We ran DFT-PBEsol on stannite-type Cu<sub>2</sub>HgGeS<sub>4</sub> ((100) in-plane biaxial strain of -1%) and found that its volume per atom is 19.5 Å³ per atom. In the lab, unstrained Cu2HgGeS4 (I-42m) shows a volume of 19.84 Å³/atom (diffraction). When RuPtAg2Al4 (P4mm) is calculated with DFT-HSE06, the calculated band gap is 0.00 eV. When CdMgSe<sub>2</sub> (No. 156) is calculated with DFT (LDA), the harmonic mean of the directional hole effective masses is 0.413 m₀. We ran DFT-PBEsol on SrCaTiO<sub>4</sub> (No. 63) and found that its bulk modulus is 145 GPa. When cubic GeTiO<sub>3</sub> is calculated with rev-vdW-DF2+U, the arithmetic mean of the Voigt and Reuss shear moduli is 87.08 GPa, the polycrystalline Young's modulus (Hill) is 225.2 GPa, the elastic tensor component C<sub>11</sub> is 326.0 GPa, the elastic tensor component C<sub>12</sub> is 109.0 GPa and the elastic tensor component C<sub>44</sub> is 75.14 GPa. We ran DFT-r2SCAN on RbIrBiO<sub>6</sub> (No. 149) and found that its magnetization M is 0.31 μB per atom. When Ir<sub>2</sub>Co<sub>3</sub>PtAl<sub>2</sub> (No. 47) is calculated with PET-OMat-S (machine-learned potential), the min. optical phonon freq. at Γ (imag. as negative) is 85.97 cm⁻¹. We ran DFT-r2SCAN on CaF2-type NiSi<sub>2</sub> ((001) in-plane biaxial strain of +0.75%) (remark: without LO-TO splitting) and found that its top zone-centre optical mode is 345 cm⁻¹. When SrV<sub>2</sub>MoO<sub>8</sub> (No. 12) ((010) in-plane biaxial strain of -0.75%) is calculated with MACE-MPA-0 (machine-learned potential), the volume per atom is 15.7 Å³ per atom. When Fe<sub>10</sub>CoPd (No. 12) (under uniaxial strain of -1% in the [010] direction) is calculated with DFT-r2SCAN, the a is 8.277 angstrom, the b lattice parameter is 5.692 angstrom, the c-axis length is 6.473 angstrom, the D<sub>calc</sub> is 8.322 g/cm³, the mean nearest-neighbour distance is 2.464 angstrom and the shortest Fe–X distance (X in the first shell) is 2.439 angstrom. We ran r2SCAN+SOC on BaTiP<sub>2</sub> (No. 166) and found that its volume per atom is 22.8 Å³ per atom. We ran MACE-MPA-0 (machine-learned potential) on Cu2SnSe2Te (Imm2) and found that its bulk modulus is 49 GPa. When W<sub>3</sub>VS<sub>2</sub>Se<sub>4</sub>Te<sub>2</sub> (No. 156) is calculated with PBEsol+SOC, the average DOS within approximately ±0.4 eV of the Fermi level is 0.249 states/eV per atom, the maximum spin magnetic moment on a single atom is 0.801 Bohr magnetons and the largest single-atom μ<sub>orb</sub> (magnitude) is 0.001 Bohr magnetons. We ran DFT-r2SCAN on MnCoZrSi2 (I-4m2) (remark: doubtful) and found that its min. optical phonon freq. at Γ (imag. as negative) is 165.8 cm⁻¹. When SnGeS4 (P-42c) is calculated with MACE-MPA-0 (machine-learned potential), the elastic tensor component C<sub>44</sub> is 17.73 GPa, the ν<sub>VRH</sub> is 0.287, the longitudinal wave velocity of the polycrystalline aggregate is 3.369 km s⁻¹, the polycrystalline transverse sound velocity is 1.841 km s⁻¹ and the Θ<sub>D</sub> (elastic) is 204.8 K. When In<sub>2</sub>Al<sub>2</sub>SbAs<sub>3</sub> (No. 65) is calculated with PBEsol+D3, the average DOS within approximately ±0.2 eV of the Fermi level is 0.483 states/eV per atom.